[HSE06+D3(BJ)] NbS2 (space group R-3m) (remark: without LO-TO splitting): highest phonon wavenumber at q = 0 (without LO–TO splitting) = 433 1/cm [measured: NbS2 (3-layer polytype, R3m): highest zone-centre phonon = 450 cm⁻¹ (Raman spectroscopy)]